Simulation summary

compound; symmetry; system; theory; remark; result; measured
potassium niobate; Amm2, No. 38; ε_biax = +1.6% in the (010) plane, all other strains zero; MS-B86bl; -; calculated E_g 2.76 eV; -
Cd8S2Te3Se3; P1, No. 1; -; HISS; -; effective mass of electrons 0.14 m0; -
ordered YSn0.25Ge0.75; Cm, No. 8; -; HSE06; -; "electronic density of states near the Fermi level (within about 0.4 eV) 0.408 states/eV per atom; ω_max(Γ) of the simulation cell 213.7 cm-1; E_mix (ref. YSn and YGe, both Cmcm) 28.30 meV per atom"; -
HfNbTa2Ge2; Cmcm; at 5 GPa; r²SCAN+SOC; -; electronic density of states near the Fermi level (within about 0.4 eV) 0.393 states/eV per atom; -
Cd4SSe3; Pm; +1.6% biaxial strain in the (001) plane, other dimensions held; PBEsol; without LO-TO splitting; highest Γ-point phonon frequency 250 cm-1; -
Sr4PbTeSe4; I4/m; -; r²SCAN; -; calculated E_g 2.15 eV; -
Sr2Sc3InO8; Cm, No. 8; -; r²SCAN; -; calculated E_g 3.58 eV; -
half-Heusler ScPtBi; -; -; r²SCAN; -; "polycrystalline longitudinal sound velocity 3.977 km/s; transverse elastic wave velocity in the polycrystal 2.085 km/s; Θ_D (elastic) 244.8 K"; -
Pt2CuIn; Fm-3m, No. 225; -; r²SCAN; -; "electronic density of states near the Fermi level (within about 0.2 eV) 0.420 states/eV per atom; average band velocity magnitude at E_F 7.832 10⁵ m/s; unscreened plasma energy averaged over polarisation directions 7.268 eV; directionally averaged resistivity–mean free path product 8.376 10⁻¹⁶ Ω m²; relative energy E_rel (reference: I4/mmm structure) 79.05 meV per atom"; -
HfPdCuSn; F-43m, No. 216; -; TM; -; "electronic density of states near the Fermi level (within about 0.2 eV) 0.336 states/eV per atom; average band velocity magnitude at E_F 6.922 10⁵ m/s"; -
molybdenum trisulfide; Imma, No. 74; (001) biaxial strain, ε = +1%; r²SCAN; -; lowest zone-centre optic mode frequency (negative when imaginary) -155.7 cm-1; -
monoclinic lanthanum niobate; -; (001) biaxial strain, ε = -2.4%; PBEsol; -; calculated minimum direct energy gap 3.663 eV; unstrained LaNbO4 (monoclinic fergusonite, C2/c): band gap 4.35 eV (powder, UV-vis diffuse reflectance)
SrSnS3; R-3c, No. 167; -; PBEsol; without LO-TO splitting; highest Γ-point phonon frequency 340 cm-1; -
BaAl2SiSe6; P1, No. 1; -; HSE06; -; "lattice parameter a 6.470 Å; unit cell dimension b 6.570 Å; c 6.736 Å; theoretical density 4.271 g cm⁻³; ⟨d_NN⟩ 2.429 Å; smallest first-neighbour distance of barium 3.470 Å"; -
ZrGaZn2; I4/mmm, No. 139; -; PET-OMAD-S (machine-learned potential); -; compression modulus 93 GPa; -
Nb3Mo3CuAl; Pmm2, No. 25; -; PET-OMat-S (machine-learned potential); -; "Hill shear modulus 55.75 GPa; Hill-averaged Young's modulus 151.0 GPa; ν (Hill average) 0.354; polycrystalline longitudinal sound velocity 5.420 km/s; transverse elastic wave velocity in the polycrystal 2.573 km/s; Θ_D (elastic) 340.6 K"; -
Mg2Ti2Au2AgZn; P-4m2, No. 115; -; r²SCAN+SOC; -; cell volume per atom 16.7 Å³ per atom; -
RbAuO2; C2/m; on the lattice of KAuO2; r²SCAN; -; "threshold energy for strong absorption (10 per micrometer) 3.341 eV; optical reflectivity at a wavelength of 589 nm 15.86 %; refractive index at 589 nm 2.322; extinction coefficient at 589 nm 0.051; refractive index at 193 nm 2.028; extinction coefficient at 193 nm 0.921"; -
CaMg2Te3; P-3m1; -; r²SCAN; -; E_form -1.28 eV atom⁻¹; -
ZnCdSSe; Cm, No. 8; at 1 GPa; vdW-DF; -; calculated E_g 1.04 eV; Cd0.5Zn0.5S0.5Se0.5 (wurtzite, P63mc): band gap 2.43 eV (film, 300 K, optical transmission)
BaSn2F6; Immm; -; OFR2; doubtful: it includes the strain energy of another functional's geometry; E_form -2.69 eV atom⁻¹; -
CdHg3Se4; R3m; at 0.5 GPa; PET-MAD-S 1.6 (machine-learned potential); -; lowest zone-centre optic mode frequency (negative when imaginary) 17.73 cm-1; -
CsHSe; I4mm, No. 107; -; HSEsol; -; calculated minimum direct energy gap 3.414 eV; -
scheelite calcium tungstate; -; [001] axis strained uniaxially by +1%; PBEsol; -; "strain energy 0.424 meV per atom; uniaxial stress σ (positive in tension) 1.067 GPa"; -